Computed values

Measurements on AgInTe2 (I-42d) find a volume of 33.02 Å³/atom (diffraction). Calculations on AgInTe2 [R-3m] with SevenNet-l3i5 (machine-learned potential) yield a volume of 27.8 Å³/atom. Calculations on WGe₃O₈ [C2, monoclinic] with LDA yield a mean electron effective mass of 1.01 m_e. With r2SCAN, we obtain for InBC [P6₃/mmc, hexagonal] a calculated band gap of 0.00 eV. Calculations on Pd₃Ca₂Ba₂CdO₈ [P4/mmm, tetragonal] with r2SCAN+rVV10 yield a calculated band gap of 0.00 eV. With MACE-MPA-0 (machine-learned potential), we obtain for W₃ZrSi₄ [Cmc2₁, orthorhombic] a volume of 15.1 Å³/atom. Calculations on VRb₄S₄ [P-43m, cubic] (under biaxial strain of -1% in the (110) plane) with PBE yield a density of states within about 0.2 eV of the Fermi level of 0.581 states/eV per atom, a spin polarisation near the Fermi level of 100 %, a largest spin moment on one atom of 0.956 μB, an energy relative to the unstrained cell of 0.581 meV/atom and a mean in-plane stress, positive in tension of -0.251 GPa. With PBEsol, we obtain for Zn₅CdMg₂Se₈ [R3m, rhombohedral] (under biaxial strain of -1% in the (0001) plane) a hole mass (harmonic mean over directions) of 0.425 m_e, an energy relative to the unstrained cell of 1.526 meV/atom and a mean in-plane stress, positive in tension of -0.998 GPa. Calculations on ZrSiC₂ [P-6m2, hexagonal] with rev-vdW-DF2 yield a density of 4.447 g/cm³, a mean distance to the nearest neighbour of 2.027 Å, a lattice constant a of 3.511 Å, a lattice constant c of 5.013 Å and a mean distance from the Zr site to its 3 nearest neighbours of 2.027 Å. Calculations on SnSi₃ [P3m1, trigonal] (same cell size and shape as GeSi₃) with r2SCAN yield a density of states within about 0.2 eV of the Fermi level of 0.096 states/eV per atom. Calculations on AlCuNi₆ [P4/mmm, tetragonal] with PBE (remark: doubtful: it includes the strain energy of another functional's geometry) yield a formation energy of -0.17 eV/atom. Calculations on GaN₅O₁₄ [I-4, tetragonal] (P = 4.5 GPa) with r2SCAN+D3(BJ) yield a change in volume of -15.80 %. Calculations on CaMnN2 [P63/mmc] (no spin) with LDA yield a density of states within about 0.4 eV of the Fermi level of 0.978 states/eV per atom. With PBE, we obtain for ThCr2Si2-type PrCo2Si2 [I4/mmm] (-1.6% biaxial strain in the (001) plane) a lattice constant a of 3.886 Å, a mean distance to the nearest neighbour of 2.431 Å, a shortest distance from Si to its first shell of neighbours of 2.279 Å and a longest distance from Si to its first shell of neighbours of 2.279 Å. With LDA, we obtain for NbVSe₄ [Cmmm, orthorhombic] a density of states within about 0.2 eV of the Fermi level of 0.756 states/eV per atom and a largest spin moment on one atom of 0.000 μB. With optB86b-vdW, we obtain for K3NaTe2O6 [P-3] (-1.2% biaxial strain in the (0001) plane) a hole mass (harmonic mean over directions) of 2.005 m_e. Calculations on TiHf₃O₈ [I-42m, tetragonal] (uniaxial [110] strain of -2.4%) with PBE yield a calculated smallest direct gap of 3.478 eV. Calculations on Ni₈GeSi₃ [Pm, monoclinic] with PET-OMat-S (machine-learned potential) yield a volume of 11.2 Å³/atom. Calculations on LiAg2Cl6 [P321] with PBEsol yield a calculated band gap of 0.00 eV. Calculations on Mo₇WN₈ [P3m1, trigonal] (under biaxial strain of -3% in the (0001) plane) with PBE yield a volume of 9.7 Å³/atom. Calculations on HgCs₂Se [Pm-3m, cubic] with PBEsol yield a formation energy of -0.69 eV/atom. Calculations on Mn2CoAuGe2 [P-6m2] with r2SCAN (remark: not the ground state) yield a net magnetic moment of 1.41 μB/atom. Calculations on Zn8S5Se3 [P3m1] with MACE-MPA-0 (machine-learned potential) (remark: without LO-TO splitting) yield a highest zone-center phonon frequency of 308 cm-1. With PBEsol, we obtain for LiKO₂ [P6₃/mmc, hexagonal] (remark: without LO-TO splitting) a highest zone-center phonon frequency of 789 cm-1. Experiment gives ZnSiO3 (phase not stated) a formation enthalpy of -1260 kJ/mol (298 K). With PBEsol+D3(BJ), we obtain for ilmenite-type ZnSiO₃ [R-3, rhombohedral] a formation energy of -2.45 eV/atom. Calculations on Ti₂SnBaO₆ [Amm2, orthorhombic] with PBEsol yield a calculated band gap of 1.66 eV. With MACE-MPA-0 (machine-learned potential), we obtain for Zn₂CaBaGe₂ [P-6m2, hexagonal] a volume of 25.2 Å³/atom. Calculations on AlPbS₂F [P4/mmm, tetragonal] with PET-MAD-S 1.6 (machine-learned potential) yield a volume of 17.6 Å³/atom. Calculations on a two-dimensional crystal of GeSb₂SeTe₃ (in-plane strain: +1.5%, biaxial) with LDA (remark: doubtful) yield an ionization energy of 5.34 eV. With optB88-vdW, we obtain for GaB₂N₂As [Cm, monoclinic] a calculated smallest direct gap of 1.147 eV. Calculations on TaLi₇Se₆ [R3, rhombohedral] with HSE06@PBE yield a calculated smallest direct gap of 1.705 eV. Calculations on HfSi₂O₆ [C222, orthorhombic] with PBEsol yield a volume of 17.2 Å³/atom. Calculations on Ni3Ag2Cu3Al4 [P3m1] with MACE-MPA-0 (machine-learned potential) yield an elastic constant C44 of 33.66 GPa, a Poisson's ratio (Hill average) of 0.390, a longitudinal speed of sound in a polycrystal of 4.676 km/s, a transverse speed of sound in a polycrystal of 1.985 km/s and an elastic Debye temperature of 281.3 K.